Simulation summary

| formula | space group | system | functional | remark | result | measured |
|---|---|---|---|---|---|---|
| ZnS | P3m1, No. 156 | shear strain of +2.25% between the [1-100] and [11-20] directions | DFT (PBE) | - | mean distance to the nearest neighbour 2.352 Å; shortest distance from Zn to its first shell of neighbours 2.351 Å; longest distance from Zn to its first shell of neighbours 2.365 Å | - |
| Si2GeSn | P3m1, No. 156 | uniaxial strain ε = -0.75% along [1-100] | GFN1-xTB (tight binding) | - | lowest optical phonon at the zone centre (negative if imaginary) 49.45 cm⁻¹ | - |
| Ni2PtCoSi4 | Pm, No. 6 | - | r2SCAN meta-GGA | - | mean distance from the Co site to its 10 nearest neighbours 2.462 Å | - |
| VSi4C4Sn | P3m1, No. 156 | - | DFT (PBEsol) | - | net magnetic moment 0.2 μB per atom | - |
| MoW3Se2Te6 | Pm, No. 6 | - | r²SCAN+D3(BJ) | - | density of states within about 0.4 eV of the Fermi level 0.229 states/eV per atom | - |
| SnCdCu2O4 | P-3m1, No. 164 | - | r2SCAN meta-GGA | doubtful: the average over energy may be far from the value at the Fermi level itself, and can even change the other way | density of states within about 0.2 eV of the Fermi level 0.551 states/eV per atom | - |
| tetragonal BaTiO3 | P4mm | - | DFT (PBEsol) | - | volume 13 Å³ per atom | volume = 12.86 Å³/atom (diffraction) |
| marcasite FeS2 | Pnnm | - | DFT (PBEsol) | - | shear modulus (Hill average) 138.9 GPa; Young's modulus (Hill average) 329.1 GPa; Poisson's ratio (Hill average) 0.184; longitudinal speed of sound in a polycrystal 8.388 km/s; transverse speed of sound in a polycrystal 5.218 km/s | FeS2 (Pa-3): transverse speed of sound = 5.006 km/s (295 K, Voigt-Reuss-Hill average of measured elastic constants); FeS2 (pyrite, Pa-3): shear modulus = 125.7 GPa (single crystal, 298 K), Young's modulus = 286.8 GPa (298 K, average value), Poisson's ratio = 0.15, longitudinal speed of sound = 7910 m/s |
| HfMoS4 | P-4m2 | - | PET-OMat-S (machine-learned potential) | without LO-TO splitting | highest zone-center phonon frequency 370 cm⁻¹ | - |
| Fe2CoAl | P4/mmm | - | PET-OMat-S (machine-learned potential) | - | shear modulus (Hill average) 38.97 GPa; Young's modulus (Hill average) 107.9 GPa; elastic constant C11 165.9 GPa; elastic constant C12 165.2 GPa; elastic constant C13 121.9 GPa; elastic constant C33 245.2 GPa | - |
| Co4Ir2TiW | Amm2, No. 38 | - | PET-OMat-S (machine-learned potential) | without LO-TO splitting | highest zone-center phonon frequency 286 cm⁻¹ | - |
| FeSb2S4 | Pnma, No. 62 | P = 3 GPa | B3LYP | doubtful: the step to a band edge, which was taken from another method's bands, may not hold here | computed smallest direct gap 1.976 eV | - |
| Mg2Cl3Br | P3m1, No. 156 | - | PBE+D4 | - | volume 23 Å³ per atom | - |
| TiZr5N6 | C2/m, No. 12 | uniaxial strain ε = +3% along [001] | r²SCAN+rVV10 | - | density of states within about 0.4 eV of the Fermi level 0.353 states/eV per atom | - |
| Ti3HfO8 | Cm, No. 8 | - | HSE06 hybrid DFT | - | computed smallest direct gap 4.642 eV | - |
| Ni3Fe9Lu2Sb7 | P-6, No. 174 | - | DFT (PBE) | - | lattice constant a 9.725 Å; lattice constant c 4.321 Å | - |
| Zr3HfO8 | Pm, No. 6 | - | DFT (PBE) | - | mean electron effective mass 1.77 electron masses | - |
| WK2O4 | C2/m, No. 12 | (001) biaxial strain, ε∥ = +1.6%, ε⊥ = 0 | DFT (PBEsol) | without LO-TO splitting | highest zone-center phonon frequency 920 cm⁻¹ | unstrained WK2O4 (C2/m): highest zone-centre phonon = 927 cm⁻¹ (powder, Raman spectroscopy) |
| Al4NiRhMo2 | R-3m, No. 166 | P = 12 GPa | revPBE | - | density of states within about 0.2 eV of the Fermi level 1.052 states/eV per atom | - |
| ScPtSn2 | P4/mmm | on the lattice of LuPtSn2 | WC | - | density of states within about 0.2 eV of the Fermi level 0.519 states/eV per atom | - |
| H4MnO2Br2 | C2/m, No. 12 | - | r2SCAN meta-GGA | not the ground state | net magnetic moment 0.6 μB per atom | - |
| Bi2Te3 | - | 2D form, +2% in-plane biaxial strain | SCAN | - | ionization potential 5.6 eV | - |
| IrNi3Ge2Si2 | Pm | +4.5% biaxial strain in the (100) plane | PET-OMat-S (machine-learned potential) | - | volume 14 Å³ per atom | - |
| SnTe2 | Fd-3m, No. 227 | (001)-plane biaxial strain: +3% | PBE+D3(BJ) | doubtful | energy relative to the unstrained cell 4.823 meV/atom | - |
| TiZrSi2 | P2_1/m, No. 11 | - | DFT (PBEsol) | - | shortest distance from Zr to its first shell of neighbours 2.657 Å; longest distance from Zr to its first shell of neighbours 2.827 Å | - |
| ZnCd2S2Se | P3m1, No. 156 | (0001)-plane biaxial strain: +2.25% | DFT (PBEsol) | - | mean electron effective mass 0.10 electron masses | - |
| Mn2CrTe3 | C2/m, No. 12 | - | MACE-MPA-0 (machine-learned potential) | without LO-TO splitting | highest zone-center phonon frequency 164 cm⁻¹ | - |
| TaNb3C4 | Pmm2 | +2.4% biaxial strain in the (100) plane | DFT (PBEsol) | - | volume 12 Å³ per atom | - |
| Sn2CaSrO6 | P4/mmm, No. 123 | - | r2SCAN meta-GGA | - | lowest optical phonon at the zone centre (negative if imaginary) -115.2 cm⁻¹ | - |
| NiCoSrBaO5 | Pmmm, No. 47 | P = 2 GPa | DFT (PBE) | - | volume 13 Å³ per atom | - |
| delafossite AlAuO2 | R-3m, No. 166 | - | PBE+U | - | computed band gap 0.0 eV | - |
| GaB12C2 | R-3m | +2.4% uniaxial strain along [0001] | DFT (PBEsol) | - | energy relative to the unstrained cell 5.838 meV/atom; uniaxial stress, positive in tension 10.29 GPa | - |